First-principles data

Q: What does PW91 give for a neutral vacancy on the antimony sublattice in cubic Li₃Sb (32-atom cell, Li-rich)?
A: The defect formation energy is 0.89 eV.

Q: What does MACE-MPA-0 (machine-learned potential) give for Pd₁₂In₃Pb [Im3̄m, No. 229]?
A: The bulk modulus is 123 GPa.

Q: What does DFT-r2SCAN give for substitutional nitrogen on the oxygen site (next to 1 Al, 1 La and 2 Y) in LaY₂AlO₆ [R3, No. 146] (16.7% N) (remark: doubtful)?
A: The largest spin moment on one atom is 0.534 μB.

Task: estimate the PET-OMat-S (machine-learned potential) result for GeO2 [P63/mmc].
Answer: volume 21.2 Å³/atom
In experiments on GeO2 (P42/mnm), the volume is 9.23 Å³/atom (diffraction).

Q: What does PBE+D3(BJ) give for a neutral vacancy on the sulfur sublattice (site 3 of 3) in Hf₂Sn₂S₃Se₅ [Pm, No. 6] (24-atom cell)?
A: The calculated gap between filled and empty levels is 0.000 eV.

Task: estimate the DFT-PBEsol result for K₃AuGe₄ [Pmmn, No. 59].
Answer: energy of formation -0.26 eV/atom

Q: What does rev-vdW-DF2 give for the neutral tungsten self-interstitial in TaWTe₄ [P6̄m2, No. 187] (24-atom cell)?
A: The largest shift of a host atom is 0.450 Å.

Q: What does DFT-PBE give for substitutional nickel on the iron site in calcite-type FeBO₃ (1 in 8)?
A: The net spin moment of the cell is 2 μB and the largest spin moment on one atom is 3.732 μB.

Task: estimate the r²SCAN+D3(BJ) result for substitutional indium on the tin site (next to 1 Ge and 3 Sn) in ordered Sn₀.₄Ge₀.₆ [Cm, No. 8] (25% In).
Answer: density of states within about 0.4 eV of the Fermi level 0.159 states/eV per atom

Q: What does DFT-PBE give for As substituting for P in Pd8PI [P-4] (1 in 4)?
A: The lattice constant a is 5.320 Å, the lattice constant c is 5.892 Å, the mean distance from the doped site to its 8 nearest neighbours is 2.465 Å and the change in volume per atom is 0.597 %.

Task: estimate the PBE0@PBE result for ZrS₂ [P2₁/c, No. 14].
Answer: calculated smallest direct gap 2.580 eV

Task: estimate the DFT-PBEsol result for the (0001) facet of Sc₂O₃ [R3̄c, No. 167] (4.8 Å film) (remark: doubtful: it includes the strain energy of another functional's geometry).
Answer: surface energy 1.60 J/m2

Task: estimate the SevenNet-l3i5 (machine-learned potential) result for a neutral carbon-on-nitrogen antisite defect in Zr₄CN₃ [Pm3̄m, No. 221] (32-atom cell, from the pure elements).
Answer: defect formation energy 1.48 eV

Q: What does optB88-vdW give for Sb substituting for Sn in SnGe [F-43m] (1 in 16)?
A: The density of states within about 0.4 eV of the Fermi level is 0.135 states/eV per atom.

Task: estimate the PET-OMAD-S (machine-learned potential) result for SnSi3Ge4 [P-43m].
Answer: volume 22.9 Å³/atom

Task: estimate the DFT-PBE result for the (100) facet of Pb₂SnSe₃ [Immm, No. 71] (8.5 Å film).
Answer: calculated smallest direct gap 1.021 eV
In the lab, Pb2SnSe3 (alloy, Fm-3m) shows a band gap of 0.1 eV (film, doped, 2 K, infrared Landau-level magneto-spectroscopy).